PBE run on Li₄MnCo₃O₈ [C2/m, no. 12] finished: magnetization M = 0.23 Bohr magnetons per atom
PBEsol run on AuMn [Pm3̄m, no. 221] (remark: not the ground state) finished: magnetization M = 2.01 Bohr magnetons per atom
PBE run on Fe₄Cu₁₃Si₄ [F4̄3m, no. 216] finished: magnetization M = 0.30 Bohr magnetons per atom
LDA run on Mn₂Au₃Ni₃ [P4̄m2, no. 115] finished: magnetization M = 1.14 Bohr magnetons per atom
vdW-DF run on MnTiO₂Br₂ [Pmm2, no. 25], +1% (001) biaxial strain finished: magnetization M = 0.83 Bohr magnetons per atom
PBE run on Na4Mn4PAs3 [P4mm] finished: magnetization M = 0.00 Bohr magnetons per atom
WC run on nickel [Fm3̄m, no. 225] finished: magnetization M = 0.61 Bohr magnetons per atom [measured: saturation moment per atom = 0.62 μB (experimental value quoted from the CRC Handbook)]
PBE run on Sr₂CoTeO₆ [I4/m, no. 87] finished: magnetization M = 0.31 Bohr magnetons per atom
AM05 run on PbV₂SnO₆ [Fm3̄m, no. 225] finished: magnetization M = 0.06 Bohr magnetons per atom
PBE run on beta-chromium(III) phosphate (remark: not the ground state) finished: magnetization M = 0.50 Bohr magnetons per atom
PBE run on Cr3MnSe4 [P2/m] finished: magnetization M = 0.09 Bohr magnetons per atom
PBE run on FeCoPd₂ [Fm3̄m, no. 225], lattice parameters set to FeCoNi₂ values finished: magnetization M = 1.24 Bohr magnetons per atom